Simulation summary

According to PBEsol, cubic CrFe2Al in F-43m (remark: doubtful) has an elastic stiffness c12 of 152.4 GPa, an elastic stiffness c44 of 155.2 GPa, a largest local magnetic moment (spin contribution) of 2.140 Bohr magnetons, a Poisson's ratio (Hill) of 0.292, a polycrystalline longitudinal elastic wave velocity vl of 6.458 km s⁻¹ and a transverse acoustic velocity vT in polycrystalline form of 3.500 km s⁻¹.

At the PBEsol+DMFT level, RuIrNi4Al2C in P4/mmm (+1.2% uniaxial strain along [110]) shows a largest paramagnetic-state d-shell local moment at long times of 0.151 Bohr magnetons, a largest unscreened (instantaneous) d-shell local moment of 1.489 Bohr magnetons and a QP mass enhancement of 1.309.

According to HSE12s, A15 niobium metal has a density of states N(E) averaged over approximately EF ± 0.2 eV of 0.892 states/eV per atom.

According to HISS, urea (CH4N2O) in P-42_1m has an effective mass of electrons of 0.80 m₀.

At the rVV10 level, Sn4SSe6Te in P3m1 (+4.5% uniaxial strain along [11-20], other dimensions held) shows a density of states N(E) averaged over approximately EF ± 0.4 eV of 0.273 states/eV per atom, a strain energy of 13.06 meV atom⁻¹ and a uniaxial normal stress (compression negative) of 3.166 GPa.

At the SevenNet-l3i5 (machine-learned potential) level, tetragonal Fe4Ni2InGa in P-4m2 (remark: doubtful: it relaxed to a cell whose proportions differ from the given one's by over 8%) shows an E_f of -0.1 eV atom⁻¹.

At the HSE06 level, a free-standing 2D crystal of CdSn5O6 shows a computed bandgap of 2.3 eV.

According to SevenNet-0 (machine-learned potential), Fe7Ni in I4/mmm (remark: without LO-TO splitting) has a maximum zone-center phonon frequency (no LO-TO splitting) of 260 cm⁻¹.

According to PET-MAD-S 1.6 (machine-learned potential), RuB in P-6m2 (at 6 GPa) has a mean atomic volume of 10 Å^3/atom.

According to PBEsol, MnFe6 in C2/m (+2% uniaxial strain along [010]) (remark: not the ground state; doubtful) has a unit cell dimension a of 10.48 angstrom, a lattice parameter b of 2.460 angstrom, a unit-cell parameter c of 5.917 angstrom, a density of 9.138 g cm⁻³, an average nearest-neighbor distance of 2.408 angstrom and a smallest first-neighbour distance of iron of 2.403 angstrom.

According to PET-MAD-S 1.6 (machine-learned potential), tetragonal cuprous aluminum tetrabromide in I-4 (on the lattice of CuGaBr4) has a G_Hill of 7.67 GPa, an E_VRH of 18.64 GPa, an elastic stiffness c11 of 16.67 GPa, an elastic stiffness c12 of 3.74 GPa, an elastic stiffness c13 of 10.33 GPa and an elastic stiffness c33 of 22.56 GPa.

At the HSE06 level, trigonal Ca3Sc3Ge2TaO14 in P321 (on the lattice of Ca3Sc3Si2TaO14) shows an average nearest-neighbor distance of 1.923 angstrom and a mean bond length between the Ge site and its 4 nearest neighbours of 1.749 angstrom.

According to LDA, Mn in Pm-3n has a computed bandgap of 0.0 eV. In experiments on Mn (P4132), the band gap is 0 eV (a metal, no gap).

At the rSCAN level, tetragonal LiBSe2 in I-42d shows a lowest photon energy hν with α ≥ 10 μm⁻¹ of 4.142 eV, a R(589 nm) of 20.01 %, a 589 nm refractive index of 2.619, an optical extinction coefficient at a wavelength of 589 nm of 0.000, a 193 nm refractive index of 2.504 and an optical extinction coefficient at a wavelength of 193 nm of 2.495.

At the BEEF-vdW level, trigonal Sb4S3Se2Te in P3m1 (-0.75% uniaxial strain along [1-100]) shows a mean atomic volume of 29 Å^3/atom.

At the LAK level, triclinic Pb5GeO8 in P-1 shows a lowest photon energy hν with α ≥ 10 μm⁻¹ of 2.956 eV, a R(589 nm) of 19.41 %, a 589 nm refractive index of 2.575, an optical extinction coefficient at a wavelength of 589 nm of 0.000, a 193 nm refractive index of 1.747 and an optical extinction coefficient at a wavelength of 193 nm of 1.463.

At the r2SCAN+D4 level, tetragonal BaLa5S8 in I-4 shows a computed bandgap of 0.0 eV.

According to r2SCAN, tetragonal MgRuO4 in I4_1/amd has an effective mass of electrons of 2.47 m₀.

At the r2SCAN level, tetragonal SnB2Te4 in I422 (remark: doubtful: it includes the strain energy of another functional's geometry) shows an E_f of 0.2 eV atom⁻¹.

According to MACE-MPA-0 (machine-learned potential), monoclinic HfGeSi4N8 in Pm (remark: without LO-TO splitting) has a maximum zone-center phonon frequency (no LO-TO splitting) of 956 cm⁻¹.

According to r2SCAN, trigonal CsKNaP in P-3m1 has a G_Hill of 8.52 GPa, an E_VRH of 20.74 GPa, an elastic stiffness c11 of 34.19 GPa, an elastic stiffness c12 of 10.56 GPa and an elastic stiffness c13 of 8.35 GPa.

At the HSE06 level, Co2Fe5Ni5 in C2/m shows a net magnetic moment μ of 1.9 μ_B/atom.

According to PBEsol, cubic strontium titanium oxide in Pm-3m (+2.4% biaxial strain in the (111) plane, other dimensions held) has a minimum optical phonon frequency ω_min at the Γ point (imaginary modes negative) of -180.8 cm⁻¹, an average high-frequency dielectric constant of 6.410, a direction-averaged n(0) of 2.532 and an optical birefringence (extraordinary minus ordinary) of -0.016. Experiment gives unstrained SrTiO3 (Pm-3m) an electronic permittivity of 6.2 (from n squared) and a refractive index of 2.41 (visible light). Experiment gives unstrained SrTiO3 (phase not stated) a size of the birefringence of 0.001 (single crystal, 99% 18O-substituted, ferroelectric, approximate low-temperature maximum, zero field, rotating analyzer).

According to LDA, monoclinic AgOF in C2/m (remark: doubtful: it includes the strain energy of another functional's geometry) has an E_f of -0.7 eV atom⁻¹.